Simulation summary

MS-B86bl predicts that Cd7S3SeTe3 (space group R3m) has a computed widest DOS gap near the Fermi level EF of 0.211 eV and a computed gap between the highest occupied and lowest unoccupied levels of 0.211 eV. WC gives a Pb_Mo center (site 1 of 2) in beta-MgMoO4 (space group C2/m, #12) (1 in 4) a computed widest DOS gap near the Fermi level EF of 2.103 eV and a computed gap between the highest occupied and lowest unoccupied levels of 0.263 eV. In the lab, MgMoO4 (C2/m) shows an optical gap of 4.97 eV (the energy at which the edge's Urbach tails converge, from 100 to 500 K, by optical absorption, on a single crystal). M08-SO predicts that B1 YN has a computed widest DOS gap near the Fermi level EF of 3.383 eV and a computed gap between the highest occupied and lowest unoccupied levels of 3.383 eV. Experiment gives YN (Fm-3m) a band gap of 1.5 eV. GW (G0W0 from r2SCAN) predicts that a Se_Te center in PdTe2O5 (space group C2/c, #15) (1 in 8) has a computed widest DOS gap near the Fermi level EF of 2.416 eV and a computed gap between the highest occupied and lowest unoccupied levels of 2.416 eV. hybrid DFT (HSE06) predicts that a Na_Zn center in LiNbO3-type ZnGeO3 (space group R3c, #161) (1 in 8) has a computed widest DOS gap near the Fermi level EF of 3.341 eV, a computed gap between the highest occupied and lowest unoccupied levels of 0.000 eV and a highest spin moment of any atom of 0.096 Bohr magnetons. DFT (r2SCAN) gives a neutral Fe-on-Li antisite in LiLa2FeO6 (space group R-3) (40-atom cell) (remark: not the ground state; doubtful: the run may have ended in a false, metastable or unconverged electronic or spin state) a computed widest DOS gap near the Fermi level EF of 0.365 eV and a computed gap between the highest occupied and lowest unoccupied levels of 0.000 eV. DD-r2SCANH predicts that a Cd_Tl center in K2TlInO4 (space group P2/m, #10) (1 in 6) has a computed widest DOS gap near the Fermi level EF of 1.978 eV, a computed gap between the highest occupied and lowest unoccupied levels of 1.241 eV, a net spin magnetization integrated over the cell of 1 Bohr magnetons and a highest spin moment of any atom of 0.294 Bohr magnetons. hybrid DFT (HSE06) predicts that Ga3AlSb4 (space group C2221) has a computed widest DOS gap near the Fermi level EF of 1.023 eV and a computed gap between the highest occupied and lowest unoccupied levels of 1.023 eV. DFT (r2SCAN) gives a neutral Fe vacancy in LiFePO4 (space group Cmcm) (28-atom cell) (remark: doubtful) a computed widest DOS gap near the Fermi level EF of 1.072 eV. DFT (LDA) gives a Vac_B^{0} center in CsB3H3 (space group Fm-3m, #225) (28-atom cell) a computed widest DOS gap near the Fermi level EF of 1.562 eV and a computed gap between the highest occupied and lowest unoccupied levels of 0.253 eV. hybrid DFT (HSE06) gives a Vac_Cd^{0} center in Cd2HgZnTe4 (space group Pmm2, #25) (32-atom cell) a computed widest DOS gap near the Fermi level EF of 1.113 eV. hybrid DFT (HSE06) gives a neutral H interstitial in RbHS (space group Cmcm) (24-atom cell) a computed widest DOS gap near the Fermi level EF of 2.086 eV, a computed gap between the highest occupied and lowest unoccupied levels of 1.737 eV, a net spin magnetization integrated over the cell of 1 Bohr magnetons and a highest spin moment of any atom of 0.490 Bohr magnetons. DFT-PBEsol gives a Vac_Mg^{0} center in MgZn5O6 (space group P-4m2, #115) (48-atom cell) (remark: doubtful: the moment doesn't fit the electron count, so bands are partly filled on this k-mesh) a computed widest DOS gap near the Fermi level EF of 0.867 eV and a computed gap between the highest occupied and lowest unoccupied levels of 0.000 eV. r2SCANh predicts that P2S7 (space group P-1, #2) has a computed widest DOS gap near the Fermi level EF of 2.882 eV and a computed gap between the highest occupied and lowest unoccupied levels of 2.882 eV. RS-DDH predicts that Zr2Pt2GaBi (space group I-42d, #122) has a computed widest DOS gap near the Fermi level EF of 1.135 eV and a computed gap between the highest occupied and lowest unoccupied levels of 1.135 eV. DFT (r2SCAN) gives a Vac_Ga^{0} center in Ga2AlBN4 (space group P-42m, #111) (32-atom cell) a computed widest DOS gap near the Fermi level EF of 2.034 eV. hybrid DFT (HSE06) gives a P_In^{0} center (next to 4 P) in In2Al4P5Sb (space group P3m1, #156) (36-atom cell) a computed widest DOS gap near the Fermi level EF of 0.465 eV and a computed gap between the highest occupied and lowest unoccupied levels of 0.465 eV. hybrid DFT (HSE06) predicts that P substituting for S in Rb2AgTaS4 (space group P-1) (1 in 16) has a computed widest DOS gap near the Fermi level EF of 1.867 eV, a computed gap between the highest occupied and lowest unoccupied levels of 1.361 eV, a net spin magnetization integrated over the cell of 1 Bohr magnetons and a highest spin moment of any atom of 0.414 Bohr magnetons. TPSSh predicts that a vanadium substitutional on zirconium in SrLa2ZrO6 (space group R3, #146) (1 in 4) has a computed widest DOS gap near the Fermi level EF of 1.828 eV, a computed gap between the highest occupied and lowest unoccupied levels of 1.828 eV, a net spin magnetization integrated over the cell of 1 Bohr magnetons and a highest spin moment of any atom of 0.920 Bohr magnetons. HSE06+D3(BJ) gives a Li_i^{0} center in GeS2O8 (space group C2/m, #12) (33-atom cell) a computed widest DOS gap near the Fermi level EF of 2.859 eV, a computed gap between the highest occupied and lowest unoccupied levels of 1.469 eV, a net spin magnetization integrated over the cell of 1 Bohr magnetons and a highest spin moment of any atom of 0.414 Bohr magnetons. hybrid DFT (HSE06) gives a Vac_Ba^{0} center (15-fold site) in Ba2YB2O6Cl (space group P21/m, #11) (48-atom cell) a computed widest DOS gap near the Fermi level EF of 4.713 eV, a computed gap between the highest occupied and lowest unoccupied levels of 0.119 eV, a net spin magnetization integrated over the cell of 2 Bohr magnetons and a highest spin moment of any atom of 0.364 Bohr magnetons. DD-PBE0 predicts that Te substituting for I in SbSI (space group C2/m) (1 in 12) has a computed widest DOS gap near the Fermi level EF of 1.073 eV, a net spin magnetization integrated over the cell of 1 Bohr magnetons and a highest spin moment of any atom of 0.477 Bohr magnetons. In experiments on undoped SbSI (phase not stated), the band gap is 2.0 eV (approximate value). DFT (LDA) gives a Li_i^{0} center in SrScAgSSe2 (space group Cmcm, #63) (36-atom cell) a computed widest DOS gap near the Fermi level EF of 1.054 eV and a computed gap between the highest occupied and lowest unoccupied levels of 0.000 eV. PBE0 predicts that a Mg_Cd^{0} center (site 2 of 2) in Mg5Cd3S8 (space group P-4, #81) (32-atom cell) has a computed widest DOS gap near the Fermi level EF of 4.263 eV and a computed gap between the highest occupied and lowest unoccupied levels of 4.263 eV.